Formula  Symmetry  Case  Theory  Remark  Result  experimental value
CaNi2In2  I4/mmm  -  vdW-DF  -  DOS within ~0.2 eV of EF 0.660 states/eV per atom  -
Hf2NiGeSi  -  (010) thin film, thickness: approx. 8 Å, indexing: ordered cell, substitution: V for outermost Ge  GGA-PBEsol  -  electron work function 4.2 eV  -
BeGeAs2  I-42d  -  WC  -  calculated electronic band gap 0.6 eV  -
WMoRh2  Pmm2  neutral vacancy on the rhodium sublattice (site 2 of 2), vs. pure elements, 32 atoms/cell  r2SCAN+SOC  doubtful: it includes the strain energy of another functional's geometry  ΔEf 3.4 eV  -
(110)-oriented Ag7Cu3 surface  P4/mmm  film 8.1 angstroms in thickness  HSE  doubtful: it includes the strain energy of another functional's geometry  surface formation energy 1.0 J m⁻²  -
NbSiSb  P4/nmm  -  GGA-PBEsol  -  bulk modulus B0 147 GPa  -
Y2Co2Ga  C2/m  mercury substitutional on gallium, sublattice concentration 1/6  GGA-PBEsol  -  lattice parameter a 3.712 angstrom; lattice parameter b 12.93 angstrom; cell parameter along the c axis 3.849 angstrom; doped-site bond distance d_avg, averaged over the 2 nearest neighbours 2.717 angstrom; volume change per atom 0.981 %  -
(11-20)-oriented KYO2 surface  P63/mmc  film 8.6 angstroms in thickness  HSE  -  calculated minimum direct band gap 2.989 eV  -
(11-20)-oriented Ba2SrZn2Ga2 surface  R-3m  film 11.2 angstroms in thickness  GGA-PBEsol  -  surface formation energy 0.7 J m⁻²  -
AgInTe2  Pna21  -  HSE  -  atomic volume 34 A^3/atom  AgInTe2 (I-42d): volume = 33.02 Å³/atom (diffraction)
(010)-oriented ScTi2N2 surface  Immm  film 4.1 angstroms in thickness  r²SCAN  -  electron work function 2.8 eV  -
Zr5Zn  P4/mmm  -  r2SCAN+SOC  -  DOS within ~0.4 eV of EF 1.129 states/eV per atom  -
(110)-oriented FeCu8 surface  I4/mmm  film 10.7 angstroms in thickness  HSE12  not the ground state  calculated electronic band gap 0.0 eV  -
hexagonal TiB2  -  tin substitutional on titanium, sublattice concentration 1/8  r²SCAN  -  lattice parameter a 3.029 angstrom; cell parameter along the c axis 3.330 angstrom; doped-site bond distance d_avg, averaged over the 12 nearest neighbours 2.477 angstrom; volume change per atom 3.645 %  -
W2S3Te  -  vanadium substitutional on tungsten (next to 5 S and 1 Te) in a sheet, sublattice concentration 1/12  HISS  doubtful  valence band maximum below the vacuum level 6.2 eV  -
Ga6In2As7Sb  Cm  -  r²SCAN  -  harmonic mean of the directional hole effective masses 0.090 m_e  -
Sr2Zn4AlSn3  C222  -  HSEsol  -  DOS within ~0.4 eV of EF 0.186 states/eV per atom  -
(010)-oriented LaRuSi2 surface  P21/m  film 4.1 angstroms in thickness  HSE  doubtful  DOS within ~0.2 eV of EF 0.375 states/eV per atom  -
(100)-oriented NaFeF3 surface  Pnma  film 8.5 angstroms in thickness  HISS  -  highest spin moment of any atom 3.605 μB  -
(11-20)-oriented MgScS2 surface  R-3m  film 9.0 angstroms in thickness  HSE  -  calculated electronic band gap 0.0 eV  -
Ca3ScCu3Au  I4/mmm  -  GGA-PBEsol  -  atomic volume 21 A^3/atom  -
Pt2NiCuAl6  Cm  -  GGA-PBEsol  -  lowest zone-centre optic mode frequency (negative when imaginary) 103.0 cm^-1  -
Cu2HgSiSe2Te2  Fmm2  -  PET-MAD-S 1.6 (machine-learned potential)  -  Debye temperature (elastic) 217.1 K  -
(010)-oriented PdCu4 surface  C2/m  film 5.5 angstroms in thickness  MEAM (force field)  -  surface formation energy 1.5 J m⁻²  -